| crystal | symmetry | case | theory | computed Eg [eV] | lab value |
|---|---|---|---|---|---|
| LaPdMnGe2 | I-4m2 | ε_biax = +2% in the (110) plane | HSE06 | 0.00 | - |
| InGa3As2Sb2 | Pm | - | SCAN | 0.00 | - |
| ZrAgAl | P-6m2 | -1.5% uniaxial strain along [0001] | LDA | 0.00 | - |
| In3Al2As2P3 | Imm2 | - | r2SCAN+D3(BJ) | 1.31 | - |
| CaMg2Ag2 | I4/mmm | - | vdW-DF2 | 0.00 | - |
| CsRbLi2Te2 | P4mm | - | PBEsol | 2.23 | - |
| ClF | P21/c | - | mTASK | 3.62 | - |
| Y2Ge2O7 | C2/m | +2% biaxial strain in the (001) plane, other dimensions held | GW (G₀W₀@r2SCAN) | 6.24 | - |
| Ra2MgF6 | I4/mmm | keeping the Ba2MgF6 lattice | PBEsol | 6.67 | - |
| palmierite-type Ba3Nb2O8 | R-3m | -2.4% biaxial strain in the (0001) plane, other dimensions held | HISS | 7.04 | - |
| CoNi2Ga | P4/mmm | uniaxial strain ε = -3% along [001] | HSE06 | 0.00 | - |
| CuF3 | P6322 | - | BLYP+D3(BJ) | 0.00 | - |
| In2Sn2IBr5 | Cm | - | PBEsol | 1.19 | - |
| IrPdO4 | Cmmm | ε_biax = +2.25% in the (001) plane | r²SCAN | 0.00 | - |
| V4CrW | P2/m | - | HSE12s | 0.00 | - |
| Mg2TaN3 | C2/c | - | optB88-vdW | 1.86 | - |
| AgCNS | R3m | uniaxial strain ε = +1.5% along [1-100] | HSE06 | 3.38 | AgCNS (C2/c): band gap 3.4 eV (powder, nanostructure, diffuse reflectance) |
| Li4OI2 | I4/mmm | - | PBEsol+D3(BJ) | 4.12 | - |
| CuAl3Ga2O8 | Imm2 | - | HSE06 | 1.86 | - |
| CdPSeS2 | C2/m | - | optB88-vdW | 1.36 | - |
| Mg3NF3 | Pm-3m | - | HSE06 | 5.30 | - |
| SbNS2F6 | C2/m | under 2 GPa | DD-PBE0 | 4.79 | - |
| Nb2W3Mo4 | P-3m1 | - | PBEsol+SOC | 0.00 | - |
| Bi2AsS2 | C2/m | - | HSE06 | 0.76 | - |
| AuAlS2 | P42/m | - | HSE06+D3(BJ) | 3.93 | - |
| CuAu-ordered Ga0.5Al0.5As | P-4m2 | -2.25% (100) biaxial strain, out-of-plane dimension fixed | optPBE-vdW | 0.89 | - |
| BaSrIn4S4Se4 | C222 | under 4 GPa | PBEsol | 1.97 | - |
| MgTa2S6 | Imm2 | - | HSE06 | 0.69 | - |
| WV2S6 | R-3 | - | PBEsol+DMFT | 0.00 | - |
| MgO | P3m1 | keeping the ZnO lattice | HSE06 | 5.22 | unstrained MgO (rock-salt, Fm-3m): band gap 7.8 eV (approximate) |
| Ti4MoAl | P4/mmm | - | HISS | 0.00 | - |
| MgZnSi2P4 | I-4 | on the lattice of CdZnSi2P4 | DD-r2SCANH+SOC | 2.22 | - |